Simulation summary

Crystal & Space group & System & lab value & Functional & Calculated smallest valence-to-conduction band gap at the same k-point [eV] \\
\hline
orthorhombic ordered Cd$_{0.25}$Zn$_{0.75}$O & Amm2 & - & Cd0.25Zn0.75O (alloy, P63mc): band gap = 2.46 eV (film, near-band-edge luminescence) & DFT (PBEsol) & 0.266 \\
orthorhombic ordered Zr$_{0.5}$Hf$_{0.5}$SiO$_4$ & Imm2 & - & - & HSE06@PBE & 5.108 \\
orthorhombic CsCuCl$_3$ & C222$_1$ & +1% equibiaxial strain in (001) & CsCuCl3 (hexagonal, P6122): optical gap = 2.2 eV (film, 298 K, direct, UV-Vis Tauc plot) & hybrid DFT (HSE06) & 0.827 \\
GeBi$_2$Se$_2$Te$_2$ & - & atomically thin sheet & - & PBE0@PBE & 1.198 \\